DFT results

- Mg3Sr3As4P2 (P-62m): PET-OMAD-S (machine-learned potential) (remark: doubtful: the cell is unstable against strain in DFT) c11 89.04 GPa, c12 32.78 GPa, c13 30.18 GPa, c33 100.4 GPa, c44 -48.28 GPa
- MnNi2Ga (P4/mmm): SevenNet-0 (machine-learned potential) (remark: doubtful: it relaxed to a cell whose proportions differ from the given one's by over 8%) lowest zone-center optical phonon frequency (negative if imaginary) 94.90 cm^-1
- Cu5Sn (R32): DFT-PBEsol lowest zone-center optical phonon frequency (negative if imaginary) 80.11 cm^-1
- Tl2O2ClI (Pmm2), +3.6% biaxial strain in the (001) plane, other dimensions held: r²SCAN+D3(BJ) (remark: without LO-TO splitting) highest phonon wavenumber at q = 0 (without LO–TO splitting) 481 cm^-1
- Ir3Rh (Pm-3m): DFT-HSE06 E_form 0.00 eV per atom
- ZnAt2 (I-42d): DFT-r2SCAN harmonic mean of the directional hole effective masses 0.518 m_0
- Ni8LiCu3 (P-3m1): r²SCAN+rVV10 volume per atom 10.6 A^3/atom
- Rh2FeGa (P4/mmm): DFT-PBEsol magnetization M 1.04 μB/atom
- LaNi2Si2 (I4/mmm): CHGNet 0.3.0 (machine-learned potential) (remark: without LO-TO splitting) highest phonon wavenumber at q = 0 (without LO–TO splitting) 282 cm^-1
- Ru7Pd (Im-3m), on the lattice of Fe7Pd: HSEsol density of states N(E) averaged over approximately E_F ± 0.2 eV 1.116 states/eV per atom
- In3AlAs2Sb2 (Cmm2): PBEsol+D3(BJ) volume per atom 28.9 A^3/atom
- YPd4Ag (F-43m): DFT-r2SCAN volume per atom 17.5 A^3/atom
- Al2Se3 (Cc), +2% biaxial strain in the (001) plane: PBEsol+D3(BJ) volume per atom 24.1 A^3/atom [lab value: unstrained Al2Se3 (Cc): volume = 24.63 Å³/atom (diffraction)]
- Y2LuAlO6 (R-3), +2% biaxial strain in the (10-10) plane: DFT-PBEsol static k value 18.2
- SeTe2 (P1), -0.5% biaxial strain in the (001) plane: HSE06+D3 lowest zone-center optical phonon frequency (negative if imaginary) 44.05 cm^-1
- L21 TaFe2Al, +0.8% biaxial strain in the (110) plane: MS2 volume per atom 12.8 A^3/atom
- Ba2LaTaO6 (R-3), +2.4% uniaxial strain along [1-100], other dimensions held: DFT-HSE06 lowest zone-center optical phonon frequency (negative if imaginary) 39.61 cm^-1
- CuYTe2 (R3m): rVV10 E_form -0.62 eV per atom
- TaTi3Ge2 (I4mm): DFT-PBEsol lowest zone-center optical phonon frequency (negative if imaginary) 105.9 cm^-1
- Ga2AlN3 (P3m1), +1% uniaxial strain along [0001]: DFT-r2SCAN ΔE vs. the undeformed cell 1.277 meV per atom, uniaxial stress σ (positive in tension) 3.970 GPa
- cubic Ca2Sn (Fm-3m), -1% uniaxial strain along [001]: TM ΔE vs. the undeformed cell 1.061 meV per atom, uniaxial stress σ (positive in tension) -0.667 GPa
- Ti2C (P42/mnm): PET-OMat-S (machine-learned potential) volume per atom 13.2 A^3/atom
- orthorhombic CuGeO3, -0.5% biaxial strain in the (001) plane: PBEsol+DMFT (remark: not the ground state) largest local d moment surviving at long times in the paramagnet 0.861 μB, largest unscreened (instantaneous) d-shell local moment 0.940 μB
- MgBe2SeS2 (Cc), -2.4% uniaxial strain along [001]: DFT-r2SCAN ΔE vs. the undeformed cell 3.368 meV per atom, uniaxial stress σ (positive in tension) -2.493 GPa